## L12 Fe3Ge, (111)-oriented surface, 8.3 Å film
revPBE results
theoretical band gap: 0.0 eV

## HfZr3Se8 (P-3m1)
r²SCAN+rVV10 results
theoretical band gap: 0.3 eV

## tetragonal CsPbBr2Cl (P4/mmm, #123)
DFT-LDA results
theoretical band gap: 1.7 eV
measured: CsPbBr2Cl (phase not stated): band gap = 2.57 eV (polycrystal)

## monoclinic TiSnS4 (P2/m, #10), ultrathin sheet, 2 layers
vdW-DF-cx results
theoretical band gap: 0.0 eV

## monoclinic Bi3SbSeTe5 (Cm, #8), ultrathin sheet, 1 layer
hybrid DFT (HSE06) results
theoretical band gap: 1.3 eV

## monoclinic ZrNb2Mo3C6 (P2/m, #10)
WC results
theoretical band gap: 0.0 eV

## Sn2ZrPtS8, ultrathin sheet
hybrid DFT (HSE06) results
theoretical band gap: 1.9 eV

## tetragonal NaNbO3 (P4/mbm, #127)
DFT (PBE) results
theoretical band gap: 1.6 eV
measured: NaNbO3 (Pbcm): band gap = 3.48 eV

## monoclinic Ga2Al2P3As (Cm, #8), (010)-oriented surface, 9.8 Å film
DFT (PBE) results
theoretical band gap: 1.6 eV

## trigonal CrFe2 (P-3m1, #164)
RPBE results
theoretical band gap: 0.0 eV

## InS (P63/mmc)
r²SCAN+D3(BJ) results
theoretical band gap: 1.3 eV
measured: InS (Pnnm): band gap = 1.9 eV (single crystal, 300 K, optical measurements)

## ZnO, (10-10) film, about 11 Å thick, with Cd for the outermost Zn
PBE0@PBE results
theoretical band gap: 2.6 eV

## cubic Li4Zn4As3P (P-43m, #215)
HSE06@PBE results
theoretical band gap: 1.6 eV

## Al2BAs3 (P3m1), (11-20) surface, 5.7 Å film
HSE06@PBE results
remark: doubtful: the step to a band edge, which was taken from another method's bands, may not hold here
theoretical band gap: 0.7 eV

## chalcopyrite CdGeP2 (I-42d), (110) surface, 6.1 Å film
HSE06@PBE results
theoretical band gap: 1.2 eV
measured: bulk CdGeP2 (I-42d): band gap = 1.72 eV

## alpha-quartz SiO2, (0001)-oriented surface, 12.7 Å film
DFT (r2SCAN) results
theoretical band gap: 4.3 eV
measured: bulk SiO2 (quartz, P3121): band gap = 9.3 eV (single crystal, 298 K, indirect)

## trigonal ZnCdCl3Br (P3m1, #156)
HSE06@PBE results
theoretical band gap: 4.3 eV

## PbAs2O6 (P-31m)
DFT (PBEsol) results
theoretical band gap: 1.9 eV

## wurtzite ZnS, (10-10)-oriented surface, 16.4 Å film
HSE06@PBE results
theoretical band gap: 3.5 eV
measured: bulk ZnS (2H, P63mc): band gap = 3.91 eV (2 K, gap at Gamma)

## monoclinic Hf2Sn2S3Te4Se (Pm, #6)
PBE+D3(BJ) results
theoretical band gap: 0.0 eV

## ferroelectric orthorhombic ZrO2, (100)-oriented surface, 5.3 Å film
HSE06@PBE results
theoretical band gap: 5.7 eV
measured: bulk ZrO2 (phase not stated): band gap = 5.8 eV

## tetragonal ThSiO4 (I4_1/amd, #141)
HSE03 results
theoretical band gap: 6.7 eV

## orthorhombic KLaSn2O6 (Amm2, #38)
HSE06@PBE results
theoretical band gap: 2.7 eV

## orthorhombic Hf4N3 (Fmmm, #69)
DFT (PBE) results
theoretical band gap: 0.0 eV